- hcp aluminum, -0.8% uniaxial deformation along [0001]: r²SCAN a-axis lattice constant 2.829 Å, c-axis lattice parameter 4.602 Å, mass per unit volume 2.809 g cm⁻³, avg. NN distance rNN 2.822 Å, smallest first-neighbour distance of aluminum 2.822 Å, longest Al bond length in the first coordination shell 2.829 Å; vs lab value: unstrained Al (Fm-3m): density 2.699 g/cm³ (99.996% Al)
- Al2BAs3 (P3m1), +3% biaxial strain in the (0001) plane: r²SCAN a-axis lattice constant 3.928 Å, c-axis lattice parameter 9.363 Å, mass per unit volume 3.843 g cm⁻³, avg. NN distance rNN 2.299 Å, smallest first-neighbour distance of arsenic 2.076 Å, longest As bond length in the first coordination shell 2.460 Å
- HfSn2S4Se2 (Cm), -2.4% biaxial strain in the (001) plane: r²SCAN+D3(BJ) a-axis lattice constant 18.87 Å, cell length b 3.609 Å, c-axis lattice parameter 6.160 Å, mass per unit volume 5.558 g cm⁻³, avg. NN distance rNN 2.553 Å, smallest first-neighbour distance of sulfur 2.505 Å
- MgLu2CoO6 (No. 148): r²SCAN a-axis lattice constant 5.372 Å, c-axis lattice parameter 12.58 Å, mass per unit volume 8.385 g cm⁻³, avg. NN distance rNN 1.941 Å
- Pd3In (Pm-3m), +0.75% biaxial strain in the (111) plane: r²SCAN a-axis lattice constant 4.010 Å, mass per unit volume 11.18 g cm⁻³, avg. NN distance rNN 2.822 Å, smallest first-neighbour distance of indium 2.822 Å, longest In bond length in the first coordination shell 2.849 Å, lattice strain Δd/d0 of the (111) planes -0.675 %
- InGa2AlAs4 (No. 25), biaxially strained by +0.8% in the (001) plane: HSE a-axis lattice constant 4.118 Å, cell length b 4.122 Å, c-axis lattice parameter 11.52 Å, mass per unit volume 4.932 g cm⁻³, avg. NN distance rNN 2.495 Å, smallest first-neighbour distance of arsenic 2.471 Å
- Ba2WO5 (Pnma), +3% uniaxial strain along [001]: r²SCAN a-axis lattice constant 7.359 Å, cell length b 5.693 Å, c-axis lattice parameter 11.88 Å, mass per unit volume 7.185 g cm⁻³, avg. NN distance rNN 2.100 Å, smallest first-neighbour distance of oxygen 1.837 Å; vs lab value: Ba2WO5 (Pnma): a = 7.383, b = 5.714, c = 11.47 Å (single crystal, single-crystal X-ray diffraction, on the paper's own axes)
- Sn3GeSe4 (No. 8), under 1 GPa pressure: GGA-PBEsol a-axis lattice constant 15.49 Å, cell length b 3.797 Å, c-axis lattice parameter 10.99 Å, mass per unit volume 5.350 g cm⁻³, avg. NN distance rNN 2.651 Å, smallest first-neighbour distance of selenium 2.550 Å
- MgY2ScC (P4/mmm): r²SCAN a-axis lattice constant 5.041 Å, c-axis lattice parameter 4.533 Å, mass per unit volume 3.734 g cm⁻³, avg. NN distance rNN 2.593 Å
- LaTiPt2Zn (No. 119): r²SCAN a-axis lattice constant 4.070 Å, c-axis lattice parameter 11.98 Å, mass per unit volume 10.75 g cm⁻³, avg. NN distance rNN 2.718 Å
- Ti2BiAs3 (No. 42): r²SCAN a-axis lattice constant 5.744 Å, cell length b 8.999 Å, c-axis lattice parameter 8.718 Å, mass per unit volume 7.805 g cm⁻³, avg. NN distance rNN 2.662 Å, avg. distance from As to its 5 NNs 2.739 Å
- MgBiSbF12 (No. 1), biaxially strained by -1.5% in the (001) plane: r²SCAN+D3(BJ) a-axis lattice constant 4.927 Å, cell length b 5.324 Å, c-axis lattice parameter 8.724 Å, mass per unit volume 4.964 g cm⁻³, avg. NN distance rNN 1.933 Å, smallest first-neighbour distance of fluorine 1.851 Å
- AgBi3S6 (No. 2), +0.8% uniaxial deformation along [010]: r²SCAN a-axis lattice constant 4.198 Å, cell length b 7.008 Å, c-axis lattice parameter 8.761 Å, mass per unit volume 6.207 g cm⁻³, avg. NN distance rNN 2.586 Å, smallest first-neighbour distance of sulfur 2.410 Å
- Y2In2S (No. 166), biaxially strained by +1% in the (0001) plane: r²SCAN a-axis lattice constant 3.777 Å, c-axis lattice parameter 32.65 Å, mass per unit volume 5.426 g cm⁻³, avg. NN distance rNN 2.753 Å, smallest first-neighbour distance of yttrium 2.715 Å, longest Y bond length in the first coordination shell 2.715 Å
- Cs2SF4Cl2 (No. 87): GGA-PBEsol a-axis lattice constant 7.116 Å, c-axis lattice parameter 9.725 Å, mass per unit volume 3.000 g cm⁻³, avg. NN distance rNN 2.211 Å
- LuCu4In (F-43m): r²SCAN a-axis lattice constant 7.105 Å, mass per unit volume 10.07 g cm⁻³, avg. NN distance rNN 2.655 Å, smallest first-neighbour distance of lutetium 2.946 Å, longest Lu bond length in the first coordination shell 3.077 Å; vs lab value: a = 7.148 Å (powder XRD)